Calculated properties

rev-vdW-DF2 run on tetragonal CuFeOTe (space group P4/nmm, no. 129), +1.2% (001) biaxial strain finished: volume per atom = 18.3 Å³/atom
DFT (PBEsol) run on G-phase Zr6Co7Al16, ε_[001] = -0.5%, uniaxial finished: volume per atom = 14.7 Å³/atom
DFT (r2SCAN) run on Li3BiS3 (space group R3c) finished: volume per atom = 20.0 Å³/atom
PET-OMat-S (machine-learned potential) run on PbZnSSe (space group P3m1) finished: volume per atom = 29.3 Å³/atom
DFT (PBE) run on wurtzite InAs (space group P6_3mc, no. 186), +2% (0001) biaxial strain finished: volume per atom = 30.5 Å³/atom; vs lab value: unstrained InAs (F-43m): volume 27.79 Å³/atom (diffraction)
DFT (r2SCAN) run on beta-quartz SiO2, ε_[1-100] = +0.75%, uniaxial finished: volume per atom = 13.7 Å³/atom; vs lab value: unstrained SiO2 (P6222): volume 13.23 Å³/atom (diffraction)
SevenNet-l3i5+D3(BJ) (machine-learned potential) run on Cs2SnPbCl3Br3 (space group Pm), at 1.5 GPa finished: volume per atom = 34.2 Å³/atom
GFN1-xTB (tight binding) run on hexagonal BP (space group P-6m2, no. 187) finished: volume per atom = 15.9 Å³/atom; vs lab value: BP (F-43m): volume 11.68 Å³/atom (diffraction)
MACE-MPA-0 (machine-learned potential) run on hexagonal HfCo6Ge6 (space group P6/mmm, no. 191) finished: volume per atom = 13.3 Å³/atom
PBE+D3(BJ) run on CdI2-type HfSe2, under 4 GPa finished: volume per atom = 22.2 Å³/atom
PET-OMAD-S (machine-learned potential) run on Li6In5Al (space group P3m1), at 10 GPa finished: volume per atom = 15.8 Å³/atom
GFN1-xTB (tight binding) run on rhombohedral Si2CGe (space group R3m, no. 160), -0.5% (0001) biaxial strain finished: volume per atom = 16.5 Å³/atom
DFT (PBE) run on orthorhombic BaSrZr2O6 (space group Amm2, no. 38) finished: volume per atom = 14.9 Å³/atom
Tersoff (force field) run on rhombohedral SiGe (space group R-3m, no. 166) finished: volume per atom = 21.3 Å³/atom
DFT (PBE) run on K2CO3 (space group P63/mmc), -1.5% uniaxial strain along [0001] finished: volume per atom = 17.1 Å³/atom; vs lab value: unstrained K2CO3 (P21/c): volume 15.71 Å³/atom (diffraction)
GFN1-xTB (tight binding) run on orthorhombic CSi5 (space group Imm2, no. 44) finished: volume per atom = 17.8 Å³/atom
DFT-LDA run on trigonal CSi3 (space group P3m1, no. 156) finished: volume per atom = 14.2 Å³/atom
PBE+D3 run on hexagonal La2AgCuSi2 (space group P-6m2, no. 187), ε_[0001] = +0.8%, uniaxial finished: volume per atom = 22.3 Å³/atom
DFT (PBEsol) run on tetragonal FeNi2 (space group I4/mmm, no. 139), +0.8% (001) biaxial strain finished: volume per atom = 10.7 Å³/atom
DFT (PBEsol) run on orthorhombic NbWTi2O8 (space group Immm, no. 71) finished: volume per atom = 10.9 Å³/atom
DFT (PBEsol) run on tetragonal PbCaTi2O6 (space group I-42m, no. 121) finished: volume per atom = 11.6 Å³/atom
PET-MAD-S 1.6 (machine-learned potential) run on TiGeO4 (space group Cmmm), +1% biaxial strain in the (100) plane finished: volume per atom = 10.0 Å³/atom
DFT (PBEsol) run on tetragonal PbSiGe2 (space group P-4m2, no. 115), +1% (001) biaxial strain finished: volume per atom = 26.1 Å³/atom
MACE-MPA-0 (machine-learned potential) run on BaCaCu2Se4 (space group P4/mmm) finished: volume per atom = 25.7 Å³/atom